First-principles data

1. AuCo3In4 (space group P3m1): PET-OMat-S (machine-learned potential) volume 18.7 Å³ per atom
2. WMoN₂Br₂ (space group P6̄m2, no. 187), at 5 GPa: PBE+D3(BJ) volume 13.9 Å³ per atom
3. MgZnO₂ (space group Cm, no. 8): MACE-MPA-0 (machine-learned potential) volume 12.3 Å³ per atom
4. ZrTi3V2N6 (space group Pmm2): PET-MAD-S 1.6 (machine-learned potential) volume 9.7 Å³ per atom
5. HfSnSi₂O₈ (space group I4̄m2, no. 119): DFT (LDA) volume 10.5 Å³ per atom
6. RbAgCl₂ (space group P3̄m1, no. 164): PBE+D3(BJ) volume 27.4 Å³ per atom
7. Co₂PtNi (space group Cmmm, no. 65): DFT-PBE volume 12.4 Å³ per atom
8. pre-perovskite lead titanate, -1% biaxial strain parallel to (110): SevenNet-0 (machine-learned potential) volume 15.2 Å³ per atom; vs observed: unstrained PbTiO3 (I4/m): volume 14.65 Å³/atom (293 K, diffraction)
9. Sn₃Ge₂SiN₈ (space group Pm, no. 6): SevenNet-l3i5 (machine-learned potential) volume 14.3 Å³ per atom
10. HfTaSi2O8 (space group C2/m), -2.25% biaxial strain in the (100) plane: r2SCAN+D3(BJ) volume 11.9 Å³ per atom
11. delta-molybdenum mononitride (space group P6₃mc, no. 186), uniaxial [0001] strain of -1%: PET-OMAD-S (machine-learned potential) volume 9.8 Å³ per atom; vs observed: unstrained MoN (P63mc): volume 10.01 Å³/atom (diffraction)
12. AlGaF₆ (space group R3̄, no. 148): PBE+D3 volume 11.1 Å³ per atom